Computed values

According to DFT-PBEsol, SrCa2Mg9 (R-3m) has an average DOS within approximately ±0.4 eV of the Fermi level of 0.622 states/eV per atom. At the rMS-RPBEl level, Cs2NaTiF6 (#225) shows an average DOS within approximately ±0.4 eV of the Fermi level of 0.420 states/eV per atom, a spin polarization near the Fermi level of 100 % and a largest single-site spin moment (m_max) of 0.925 μB. At the r2SCAN+SOC level, a V_{Sc}^{0} center in ScIn2S4 (#74) (28 atoms per supercell) shows an average DOS within approximately ±0.4 eV of the Fermi level of 0.190 states/eV per atom. According to r2SCAN+SOC, an Ag_{Mo} center in Ta3W2Mo (#65) (16.7% Ag doping) has an average DOS within approximately ±0.4 eV of the Fermi level of 0.668 states/eV per atom. At the DFT (LDA) level, Cu3Sn (#194) shows an average DOS within approximately ±0.4 eV of the Fermi level of 0.260 states/eV per atom. According to SOGGA, a Ga_{i}^{0} center in Sc2Pd2Ga (#71) (30 atoms per supercell) has an average DOS within approximately ±0.4 eV of the Fermi level of 0.661 states/eV per atom. According to HISS, a Cl_{Te} center (site 1 of 7) in TiMo3STe7 (#6) (1 in every 14 substituted) has an average DOS within approximately ±0.4 eV of the Fermi level of 0.349 states/eV per atom. At the optB88-vdW level, Sc4PTeS2 (#74) shows an average DOS within approximately ±0.4 eV of the Fermi level of 0.528 states/eV per atom. At the BEEF-vdW level, In3GaP4 (#221) shows an average DOS within approximately ±0.4 eV of the Fermi level of 0.490 states/eV per atom. At the DFT-PBEsol level, a H_{i}^{0} center in Ni (#166) (27 atoms per supercell) (remark: doubtful: it relaxed to a cell whose proportions differ from the given one's by over 8%) shows an average DOS within approximately ±0.4 eV of the Fermi level of 1.525 states/eV per atom, a spin polarization near the Fermi level of -66.69 %, a net spin magnetic moment per cell of 16.51 μB and a largest single-site spin moment (m_max) of 0.668 μB. According to DFT-r2SCAN, CuAuAgIn2 (#156) (remark: doubtful) has an average DOS within approximately ±0.4 eV of the Fermi level of 0.240 states/eV per atom. At the optB86b-vdW level, Sb substituting for S in 2H-TaS2 (P63/mmc) (1 in 16) (remark: doubtful: the cells may differ in a second way, such as a distortion that only some of them made, so their differences needn't come from the stated change) shows an average DOS within approximately ±0.4 eV of the Fermi level of 0.628 states/eV per atom. According to DFT-PBEsol, a neutral Pd vacancy (site 1 of 2) in HfFePd6 (P63/mmc) (32-atom cell) has an average DOS within approximately ±0.4 eV of the Fermi level of 0.604 states/eV per atom, a spin polarization near the Fermi level of -29.65 %, a net spin magnetic moment per cell of 16.22 μB and a largest single-site spin moment (m_max) of 3.403 μB. According to DFT-PBEsol, a Sn_{Au}^{0} center in CuAuSn (#216) (24 atoms per supercell) has an average DOS within approximately ±0.4 eV of the Fermi level of 0.360 states/eV per atom. According to r2SCAN+SOC, PdAu4In (#12) has an average DOS within approximately ±0.4 eV of the Fermi level of 0.312 states/eV per atom. At the DFT (LDA) level, a Ga_{As} center (site 1 of 3) in CuGe3As4 (#31) (1 in every 16 substituted) shows an average DOS within approximately ±0.4 eV of the Fermi level of 0.291 states/eV per atom. At the DFT-HSE06 level, a Ni_{Au} center (4-fold site) in BaAu2GaAl (#67) (1 in every 12 substituted) shows an average DOS within approximately ±0.4 eV of the Fermi level of 0.456 states/eV per atom. According to DFT-r2SCAN, CuAu-type NiPt has an average DOS within approximately ±0.4 eV of the Fermi level of 1.037 states/eV per atom, a spin polarization near the Fermi level of -59.35 % and a largest single-site spin moment (m_max) of 0.952 μB. In the lab, Ni0.5Pt0.5 (alloy, Fm-3m) shows an ordered moment of 0.28 μB (for Ni, magnetic diffuse neutron scattering). According to v2-sregTM, a V_{Sb}^{0} center in rocksalt LaSb (#225) (32 atoms per supercell) has an average DOS within approximately ±0.4 eV of the Fermi level of 0.315 states/eV per atom. At the DFT-r2SCAN level, a Zn_{Co} center in Mn6IrCo (#187) (1 in every 6 substituted) shows an average DOS within approximately ±0.4 eV of the Fermi level of 1.017 states/eV per atom. At the rMS-RPBEl level, a Si_{Sn} center in Cu3Au-type Pt3Sn (25% Si doping) shows an average DOS within approximately ±0.4 eV of the Fermi level of 0.305 states/eV per atom. According to DFT-PBEsol, a V_{Ir}^{0} center in BaPtIrGe2 (#119) (25 atoms per supercell) has an average DOS within approximately ±0.4 eV of the Fermi level of 0.439 states/eV per atom. At the DFT-PBEsol level, an Al_{Ge} center (4-fold site) in SrAu2Ge2 (#67) (1 in every 12 substituted) shows an average DOS within approximately ±0.4 eV of the Fermi level of 0.392 states/eV per atom. According to DFT-PBEsol, a V_{Hf}^{0} center (6-fold site) in Hf3AlC2 MAX phase (#194) (36 atoms per supercell) has an average DOS within approximately ±0.4 eV of the Fermi level of 0.304 states/eV per atom.